monoclinic BaLaF5 (barium lanthanum fluoride) (space group C2/c) was studied in HSE06, where its calculated band gap equals 9.31 eV.
Within HSE06, zinc-blende CdSe (space group F-43m) is found to have a calculated band gap of 1.48 eV. When it is measured, the band gap is 1.67 eV (zincblende).
monoclinic Li3Zn2SbO6 (space group C2/m) was studied in HSE06, where its calculated band gap equals 4.55 eV.
Within HSE06, LiLaO2 (space group P21/c) is found to have a calculated band gap of 5.19 eV.
tetragonal PrRuGe (praseodymium ruthenium germanide) (space group P4/nmm) was studied in r²SCAN (remark: 4f levels left out), where its calculated band gap equals 0.00 eV.
tetragonal CuGaSnS4 (copper gallium tin sulfide) (space group I-4) was studied in HSE06, where its calculated band gap equals 2.09 eV.
Cu2Al2Te3Se (space group C2) was studied in HSE06, where its calculated band gap equals 2.05 eV.
tetragonal Li2MgSiSe4 (space group I-4) was studied in r²SCAN, where its calculated band gap equals 3.33 eV.
Rb2SbF5 (space group Cmcm) was studied in r²SCAN, where its calculated band gap equals 5.33 eV.
Mg4Se3S (space group R3m) was studied in r²SCAN, where its calculated band gap equals 3.35 eV.
monoclinic Na2ZnO2 (sodium zinc oxide) (space group P21/c) was studied in DD-r²SCANH with spin-orbit coupling, where its calculated band gap equals 4.65 eV.
Ca2Al2SiO7 (space group P-421m) was studied in HSE06, where its calculated band gap equals 6.09 eV. In the lab, Ca2Al2SiO7 (P-421m) shows an optical gap of 5.74 eV (tetragonal, powder, host absorption edge, undoped, diffuse reflectance).
orthorhombic BaRh2Ge4S6 (space group Pbca) was studied in HSE06, where its calculated band gap equals 2.09 eV.
Within HSE06, triclinic Sr3Ga2O6 (strontium gallium oxide) (space group P-1) is found to have a calculated band gap of 4.34 eV.
ilmenite-type TiSnO3 (space group R-3) was studied in HSE06+D3, where its calculated band gap equals 1.72 eV. Experiment gives it a band gap of 1.82 eV (powder, diffuse reflectance).
Within r²SCAN+rVV10, cubic Ba6ZrS8 (barium zirconium sulfide) (space group Fm-3m) is found to have a calculated band gap of 2.55 eV.
monoclinic Sn3Se4 (tin selenide) (space group C2/m) was studied in HSE06, where its calculated band gap equals 0.00 eV.
Within HSE06, NaH5P2O6 (space group Cc) is found to have a calculated band gap of 8.10 eV.
Within GW (G0W0@HSE06), monoclinic Ba3PbCl8 (barium lead chloride) (space group Pm) is found to have a calculated band gap of 6.46 eV.
CdAs2 (space group I4122) was studied in an optimally tuned hybrid with spin-orbit coupling, where its calculated band gap equals 0.90 eV. In the lab, it shows a band gap of 1.0 eV (approximate value, crystalline).
Within HSE06, rhombohedral Mn3GeO6 (space group R3) is found to have a calculated band gap of 2.67 eV.
Within HSE06, rhombohedral Rb2Sr3I8 (rubidium strontium iodide) (space group R-3m) is found to have a calculated band gap of 4.99 eV.
monoclinic C6O3N6 (space group P21) was studied in GW (G0W0@r²SCAN), where its calculated band gap equals 5.35 eV.
Si2BP (space group I212121) was studied in HSE06, where its calculated band gap equals 0.70 eV.
Ag2SnSe2S (space group Cmc21) was studied in r²SCAN+rVV10, where its calculated band gap equals 0.23 eV.
tetragonal CuPN2 (space group I-42d) was studied in HSE06, where its calculated band gap equals 3.27 eV.
monoclinic sodium monosilicide (NaSi) (space group C2/c) (start: r²SCAN) was studied in GW (G0W0@r²SCAN), where its calculated band gap equals 1.98 eV.
C15 NbCo2 (space group Fd-3m) was studied in r²SCAN, where its calculated band gap equals 0.00 eV. Experiment gives it a band gap of 0 eV (MgCu2 type, a metal, no gap).
Within r²SCANh, triclinic CaPbZr2O6 (calcium lead zirconium oxide) (space group P1) is found to have a calculated band gap of 4.44 eV.
Within r²SCAN, orthorhombic NdFe6Ga6 intermetallic (space group Immm) (remark: 4f levels left out) is found to have a calculated band gap of 0.00 eV.
Within HSE06, rhombohedral CsPt2S3 (cesium platinum sulfide) (space group R-3m) is found to have a calculated band gap of 2.18 eV.
Within HSE06, monoclinic CsTa(PO4)2 (space group C2/m) is found to have a calculated band gap of 5.12 eV.